Simulation summary

Calculations on Mn2NCl in Pm with r²SCAN+rVV10 yield a calculated energy gap of 0.00 eV. With DFT (PBEsol), we obtain for FeVAs2 in P-3m1 an electronic density of states near the Fermi level (within about 0.2 eV) of 0.928 states/eV per atom, an avg. Fermi velocity vF of 2.168 10⁵ m/s, a near-EF spin polarization of -31.67 % and a largest single-site spin moment (m_max) of 1.386 μB. Calculations on TiTaSi4 in F222 (ε = -2.4% along [100], all other strain components zero) with DFT (PBE) yield an electronic density of states near the Fermi level (within about 0.2 eV) of 0.275 states/eV per atom, an E(ε) − E(0) of 10.27 meV/atom and an applied uniaxial stress (σ > 0 for tension) of -9.488 GPa. Measurements on NaCl (Fm-3m) find a volume of 22.43 Å³/atom (diffraction). Calculations on rock-salt NaCl with DFT (PBEsol) yield a cell volume per atom of 21.9 Å3/atom. With r2SCAN meta-GGA, we obtain for Pb2HfSnO6 in P4/mmm (remark: doubtful: it includes the strain energy of another functional's geometry) a formation enthalpy of -2.24 eV/atom. With DFT (PBEsol), we obtain for Cs2ZnSnI6 in P4/m a mass per unit volume of 4.939 g/cm³, an avg. NN distance rNN of 3.080 angstrom, an a-axis length of 8.120 angstrom, a unit-cell parameter c of 6.176 angstrom and an average Zn-site bond length (6 nearest neighbors) of 2.874 angstrom. Calculations on WMoO6 in P2_1/m with rev-vdW-DF2 yield an effective mass of electrons of 0.51 mₑ. Calculations on LiMnRhO4 in Imma with PET-OMat-S (machine-learned potential) yield a cell volume per atom of 10.7 Å3/atom. With HSE06@PBE, we obtain for In2AlP2As in Imm2 (-2% uniaxial strain along [010]) a calculated direct band gap of 1.769 eV. Calculations on SrCaS2 in R-3m with MACE-MPA-0 (machine-learned potential) yield an elastic constant C44 of 41.38 GPa, a Poisson's ratio νH in the Hill approximation of 0.230, an aggregate compressional wave velocity VP of 5.712 km/s, a transverse elastic wave velocity in the polycrystal of 3.384 km/s and a Debye temperature derived from elastic moduli of 378.8 K. Calculations on ScInAl2N4 in P3m1 with DFT (PBEsol) yield a cell volume per atom of 12.6 Å3/atom. Calculations on SrCa3Si8 in C222 with DFT (PBEsol) (remark: doubtful) yield an electronic density of states near the Fermi level (within about 0.4 eV) of 0.275 states/eV per atom. Calculations on Ta3W2Cr3N4 in P4mm ((001)-plane biaxial strain: +1.2%) with DFT (PBE) yield an a-axis length of 3.062 angstrom, a unit-cell parameter c of 14.90 angstrom, a mass per unit volume of 13.34 g/cm³, an avg. NN distance rNN of 2.113 angstrom, a minimum first-shell distance around Ta of 2.189 angstrom and a largest Ta–ligand distance in the first coordination shell of 2.293 angstrom. With PET-OMAD-S (machine-learned potential), we obtain for Ti2MoCN2 in P3m1 a formation enthalpy of -1.22 eV/atom. Calculations on zinc-blende BeS in F-43m with DFT (PBEsol) yield an effective mass of electrons of 0.36 mₑ. Calculations on WP (tungsten monophosphide) in P-6m2 with RPBE yield an electronic density of states near the Fermi level (within about 0.2 eV) of 0.407 states/eV per atom and an avg. Fermi velocity vF of 6.461 10⁵ m/s.